DFT results

YRh₂PtB in P4/mmm
functional: PBEsol
bulk modulus K: 203 GPa

CrAg₅ in Cmmm
functional: PBEsol
remark: doubtful: it relaxed to a cell whose proportions differ from the given one's by over 8%
formation energy: 0.2 eV atom⁻¹

CaNb₂O₆ in C2/m
functional: vdW-DF
calculated min. direct gap: 3.561 eV

Mg₂HgZnSe₄ in R3m
functional: r2SCAN
remark: doubtful: two programs disagree under PBEsol
κL,c(300 K): 0.762 W/(m K)

SrZrCo₂ in P4/mmm, keeping the CaZrCo₂ lattice
functional: r2SCAN
magnetic moment: 0.3 μB/atom

CaSnO₃ in Imma
functional: rigid-ion Morse (force field)
average volume per atom: 12 Å^3/atom
expt.: CaSnO3 (Pm-3m): volume 10.97 Å³/atom (diffraction)

FeIr₄ in R3̄m
functional: SevenNet-l3i5 (machine-learned potential)
bulk modulus K: 269 GPa

RhPdZnAl in P4mm, +3% [110] uniaxial strain
functional: r2SCAN
electronic density of states near the Fermi level (within about 0.2 eV): 0.273 states/eV per atom
average band velocity magnitude at EF: 6.570 10⁵ m/s
total energy per atom referenced to zero strain: 8.670 meV/atom
uniaxial normal stress (compression negative): 6.705 GPa